DFT results

Q: What does PBEsol give for InGa3O6 (R-3) (R-3 order with 12% unlike pairs)?
A: The volume per atom is 10.5 Å³/atom.

Task: estimate the LDA result for SiH (No. 164) ((0001) in-plane biaxial strain of -2%).
Answer: electron effective mass 0.29 m_e

Task: estimate the PBE result for SnZrBa₂O₆ (No. 123).
Answer: electron effective mass 0.30 m_e

Q: What does TPSS give for GaIn₂Sc₂N₅ (No. 160) ((0001) in-plane biaxial strain of -0.75%)?
A: The electron effective mass is 0.50 m_e.

Experimentally, CoSi2 (Fm-3m) has a bulk modulus of 158 GPa (298 K, 660 A film on Si(100), from fitted C11 and C12, Brillouin scattering).
Task: estimate the PBE result for CaF2-type CoSi₂.
Answer: bulk modulus K 179 GPa

Task: estimate the PET-OMat-S (machine-learned potential) result for Ag₂AuSb (No. 156).
Answer: elastic stiffness coefficient c44 5.30 GPa, Poisson's ratio (Voigt–Reuss–Hill average) 0.467, v_L (polycrystal) 2.838 km s⁻¹, transverse sound velocity v_t of the polycrystalline aggregate 0.711 km s⁻¹ and Debye temperature (elastic) 88.49 K

Experimentally, unstrained ZrO2 (Pca21) has a volume of 11.28 Å³/atom (diffraction).
Task: estimate the PET-MAD-S 1.6 (machine-learned potential) result for ferroelectric orthorhombic ZrO₂ ((001) in-plane biaxial strain of -2%).
Answer: volume per atom 11.1 Å³/atom

Task: estimate the PBE result for a two-dimensional crystal of HfVS₂Se₂ (uniaxial strain ε_xx = +1%, x ∥ shortest lattice vector).
Answer: electronic DOS in a window of about ±0.2 eV centered on the Fermi energy 0.403 states/eV per atom, spin polarisation of the electronic states near the Fermi level 79.56 % and highest spin moment of any atom 1.420 μ_B

In experiments on unstrained WO3 (P21/c), the electron mass is 0.9 m_e (298 K, approximate value).
Q: What does PBE give for WO₃ (No. 61) (+2% [001] uniaxial strain, lateral dimensions fixed)?
A: The electron effective mass is 0.37 m_e.

Task: estimate the PBE+rVV10L result for CdI2-type MgI₂.
Answer: theoretical min. direct gap 3.630 eV

Q: What does PBEsol give for Cd₂SSe (No. 115) (+3% (001) biaxial strain, out-of-plane dimension fixed)?
A: The average nearest-neighbour interatomic distance is 2.613 Å, the shortest Cd nearest-neighbour distance is 2.593 Å and the largest Cd–ligand distance in the first coordination shell is 2.674 Å.

Q: What does PBEsol give for GeZn₂O₃ (No. 186)?
A: The direction-averaged hole mass m_h (harmonic mean) is 2.485 m_e.

As measured, AlTa2 (Nb2Al type, P42/mnm) at ambient pressure has a = 9.828, c = 5.232 Å. As measured, AlTa2 (P42/mnm) at ambient pressure has a density of 12.774 g/cm³ (X-ray).
Q: What does r2SCAN give for sigma-AlTa₂ (P = 2.5 GPa)?
A: The lattice constant a is 9.862 Å, the c is 5.173 Å, the ρ_calc is 12.84 g/cm3, the average nearest-neighbour interatomic distance is 2.643 Å, the shortest Al nearest-neighbour distance is 2.666 Å and the largest Al–ligand distance in the first coordination shell is 3.050 Å.

Q: What does r2SCAN give for SnBa₂O₄ (No. 139)?
A: The theoretical min. direct gap is 3.361 eV.

Q: What does PBE give for Hf3TiC4 (Pmmm)?
A: The electronic DOS in a window of about ±0.2 eV centered on the Fermi energy is 0.137 states/eV per atom.

Task: estimate the PBEsol+D3(BJ) result for rhombohedral Sb (No. 166) (initial symmetry R3̄m) (remark: doubtful: it includes the strain energy of another functional's geometry).
Answer: energy per atom referenced to the Pm3̄m structure 2.74 meV per atom

Task: estimate the PBEsol+D3(BJ) result for Al₃B₅N₈ (No. 8) (remark: doubtful).
Answer: direction-averaged hole mass m_h (harmonic mean) 0.716 m_e

Task: estimate the PBE result for NiFeB₂ (No. 26) (under +2.25% shear between [001] and [010]) (remark: doubtful).
Answer: electronic DOS in a window of about ±0.2 eV centered on the Fermi energy 0.216 states/eV per atom

Task: estimate the HSE03 result for Sr3WO6 (R-3).
Answer: theoretical band-gap energy 4.29 eV

Q: What does MACE-MPA-0+D3(BJ) (machine-learned potential) give for Sc₂GeSiO₇ (No. 8) ((001) in-plane biaxial strain of +3%)?
A: The E_strained − E_unstrained is 12.73 meV per atom and the average in-plane stress (tensile positive) is 5.621 GPa.

Q: What does PBE give for NaAlMo2O8 (P2)?
A: The static ε_r is 28.2.

Measurements on CdTe (F-43m) find a volume of 34.01 Å³/atom (diffraction).
Q: What does LDA give for hexagonal CdTe (No. 186)?
A: The volume per atom is 33.1 Å³/atom.

Task: estimate the MACE-MPA-0 (machine-learned potential) result for Sr2ScTaO6 (P4/mmm).
Answer: elastic stiffness coefficient c44 69.89 GPa, Poisson's ratio (Voigt–Reuss–Hill average) 0.258, v_L (polycrystal) 6.705 km s⁻¹, transverse sound velocity v_t of the polycrystalline aggregate 3.830 km s⁻¹ and Debye temperature (elastic) 529.3 K

Task: estimate the PBE result for InSc₆N₇ (No. 12).
Answer: theoretical min. direct gap 0.954 eV

Q: What does PBEsol give for Sn₂CS (No. 194) (remark: doubtful)?
A: The electronic DOS in a window of about ±0.2 eV centered on the Fermi energy is 0.319 states/eV per atom.

Task: estimate the PET-MAD-S 1.6 (machine-learned potential) result for Sc2AlGaSiO8 (Cm) (-1% biaxial strain in the (010) plane).
Answer: volume per atom 10.2 Å³/atom

Task: estimate the LDA result for CuY (No. 221).
Answer: volume per atom 19.4 Å³/atom

Task: estimate the WC result for L10 CuAu (No. 123) (P = 4.5 GPa).
Answer: electronic DOS in a window of about ±0.2 eV centered on the Fermi energy 0.304 states/eV per atom and Fermi velocity averaged over the Fermi surface 10.78 10⁵ m/s

Q: What does PBE give for TiZrO₄ (No. 65) ((100) in-plane biaxial strain of -0.8%)?
A: The largest Ti–ligand distance in the first coordination shell is 1.995 Å and the strain perpendicular to the (100) plane is 0.372 %.

When unstrained ZnS (4-layer polytype, P63mc) is measured, the volume is 19.81 Å³/atom (diffraction).
Task: estimate the LDA result for 4H-ZnS (P63mc) (+1.6% biaxial strain in the (0001) plane).
Answer: volume per atom 19.1 Å³/atom

Task: estimate the PBE+U result for RbNa2Ni2F7 (I4/mmm).
Answer: volume per atom 13.7 Å³/atom

Task: estimate the CHGNet 0.3.0 (machine-learned potential) result for MgNaHBr₂ (No. 47) (P = 1.5 GPa).
Answer: volume per atom 21.3 Å³/atom